Simulation summary

Formula  Symmetry  System  Theory  Remark  Result  lab value
1T-PtSe2  P-3m1  sheet, 5 layers  DFT (r2SCAN)  -  E_vac − EF 4.80 eV  -
orthorhombic LaInO3  Pnma  (100) surface, 8.9 Å film  DFT-PBEsol  -  ionization energy 5.70 eV  -
SnGa(10-10) surface  #194  3.8 Å thick film  DFT (LDA)  doubtful: it includes the strain energy of another functional's geometry  surface energy per unit area 0.64 J/m²  -
AgSi4(100) surface  #69  4.9 Å thick film  vdW-DF-cx  doubtful: it includes the strain energy of another functional's geometry  surface energy per unit area 0.62 J/m²  -
Ti6CN5  P-1  -  DFT-PBEsol  -  mean density of states in a window of roughly ±0.4 eV centred on EF 0.377 states/eV per atom  -
Te5Se(100) surface  #3  5.8 Å thick film  HSE06@PBE  -  ionization energy 5.74 eV  -
Al2InP3(010) surface  #44  5.9 Å thick film  DFT (r2SCAN)  -  CBM depth below vacuum 5.16 eV  -
V2N  I41/amd  (110) surface, 7.0 Å film  vdW-DF2  -  surface energy per unit area 2.51 J/m²  -
ordered ZnS0.6Se0.4  #8  neutral missing Zn atom (V_Zn) (site 4 of 5), cell size N_atoms = 30  DFT (r2SCAN)  doubtful: the moment doesn't fit the electron count, so bands are partly filled on this k-mesh  total magnetization of the cell 0.688 Bohr magnetons; max. atomic spin moment ms 0.121 Bohr magnetons  -
L12 PtAu3  Pm-3m  -  AM05  doubtful: it includes the strain energy of another functional's geometry  ΔE_mix vs. Fm-3m Pt and Fm-3m Au 39.11 meV/atom  -
ordered Mg0.5Zn0.5Se(11-20) surface  #156  4.1 Å thick film  PBE+D3(BJ)  -  theoretical band gap Eg 3.06 eV  -
Al2NiCo(110) surface  #123  9.9 Å thick film  DFT (LDA)  -  mean density of states in a window of roughly ±0.2 eV centred on EF 0.556 states/eV per atom  -
tetragonal BiOCl  #129  free-standing 2D crystal, 1L  PBEsol+D3(BJ)  -  CBM depth below vacuum 4.78 eV  -
ordered HfTi2Si0.5Ge0.5O8  #23  -  MACE-MPA-0 (machine-learned potential)  -  Voigt–Reuss–Hill shear modulus 58.06 GPa; VRH-averaged elastic modulus E 156.9 GPa; maximum phonon frequency at Γ (simulation cell) 802.3 cm-1; ΔH_mix relative to HfTi2GeO8 (C222) and HfTi2SiO8 (C222) -0.543 meV/atom; νH 0.351; isotropic aggregate VP 6.919 km/s  -
BN  #187  -  non-SCC DFTB+LJ (tight binding)  doubtful  electron effective mass m* 0.78 m₀  -
ordered TiNiGe0.5Si0.5(100) surface  #31  7.4 Å thick film  MACE-MPA-0 (machine-learned potential)  -  surface energy per unit area 2.24 J/m²  -
MgGeO3  C2/m  (100) surface, 21.3 Å film  DFT-PBEsol  -  CBM depth below vacuum 4.47 eV  -
Ga3P2Sb(11-20) surface  #156  7.9 Å thick film  DFT-PBE  doubtful: it includes the strain energy of another functional's geometry  surface energy per unit area 0.46 J/m²  -
Ni6In2BiSb  P2  neutral Ni vacancy (next to 2 Bi, 3 In, 5 Ni and 1 Sb), 30-atom cell, from the pure elements  DFT-PBEsol  -  energy of formation 0.57 eV  -
fcc Pd  -  substitutional Ir (Ir_Pd), substitution level 1/27  DFT (LDA)  doubtful: it includes the strain energy of another functional's geometry  substitution energy E_sub 0.47 eV  -
ordered Si0.75Ge0.25O2  #3  -  hybrid DFT (HSE06)  doubtful: it includes the strain energy of another functional's geometry  ΔH_mix relative to GeO2 (Pbcn) and SiO2 (Pbcn) 13.68 meV/atom  -
NiRhAs(100) surface  #129  12.4 Å thick film  optB86b-vdW  -  E_vac − EF 5.04 eV  -
α-quartz SiO2  -  -  PW91  doubtful: it includes the strain energy of another functional's geometry  ΔEf -2.74 eV/atom  formation enthalpy -910.9 kJ/mol (298 K, Kubaschewski thermochemical tables)
Al2CoRu(110) surface  #123  6.2 Å thick film  DFT-PBE  -  theoretical band gap Eg 0.00 eV  -